{"compound": "alpha-AlH₃", "method": "RPBE", "formation energy [eV/atom]": 0.1, "observed": "formation enthalpy -11.4 kJ/mol"}
{"compound": "rock-salt ThN", "method": "r2SCAN0", "formation energy [eV/atom]": -1.8, "observed": "formation enthalpy -391.2 kJ/mol, or -2.027 eV/atom (298.15 K, National Bureau of Standards selected value)"}
{"compound": "ScCo₂", "space_group": "Fd3̄m, cubic", "method": "r2SCAN+D4", "formation energy [eV/atom]": -0.3, "observed": "formation enthalpy -97.49 kJ/mol (powder, direct synthesis calorimetry)"}
{"compound": "Mg2Cu", "space_group": "Fddd", "method": "revPBE", "formation energy [eV/atom]": -0.1, "observed": "formation enthalpy -28.8 kJ/mol (298 K)"}
{"compound": "Ni₂VGa", "space_group": "Fm3̄m, cubic", "method": "MACE-MPA-0 (a learned potential that was trained on PBE), at its own relaxed structure and not DFT's", "formation energy [eV/atom]": -0.3}
{"compound": "SnP₂S₆", "space_group": "R3, rhombohedral", "method": "OFR2", "formation energy [eV/atom]": -0.3}
{"compound": "Hf2InC MAX phase", "space_group": "P63/mmc", "method": "revTPSS", "formation energy [eV/atom]": -0.8}
{"compound": "blue bronze K₃Mo₁₀O₃₀", "method": "HSEsol", "formation energy [eV/atom]": -2.0}
{"compound": "paraelectric SbSI", "space_group": "Pnma", "method": "SCAN", "formation energy [eV/atom]": -0.3, "observed": "SbSI (phase not stated): formation enthalpy -25.4 kcal/mol, or -0.367 eV/atom (vapour pressure measurement)"}
{"compound": "monoclinic SrAl₂O₄", "method": "rev-vdW-DF2", "formation energy [eV/atom]": -3.2, "observed": "formation enthalpy -2325 kJ/mol (298 K, Barin's thermochemical tables)"}
{"compound": "monoclinic WO₂", "method": "r2SCAN+D4", "formation energy [eV/atom]": -2.1, "observed": "formation enthalpy -589.5 kJ/mol (monoclinic, 298 K)"}
{"compound": "CuSe₃Br", "space_group": "Pmna, orthorhombic", "method": "AM05", "formation energy [eV/atom]": -0.1}